Within DFT-LDA, Pt2LiB (P-3m1) is found to have a volume per atom of 13 A^3/atom.
Within DFT (PBEsol), tetragonal ZnSc2GeN4 (I-4) ((110) plane strained biaxially by +2.4%) is found to have a volume per atom of 13 A^3/atom.
Experiment gives ZnAl2O4 (Fd-3m) a volume of 9.46 Å³/atom (diffraction). Within r2SCAN+D3(BJ)-ATM, zinc aluminate spinel (Fd-3m) is found to have a volume per atom of 9 A^3/atom.
Within HSE06 hybrid DFT, rhombohedral Al3Ga2P3As2 (R3m) is found to have a volume per atom of 21 A^3/atom.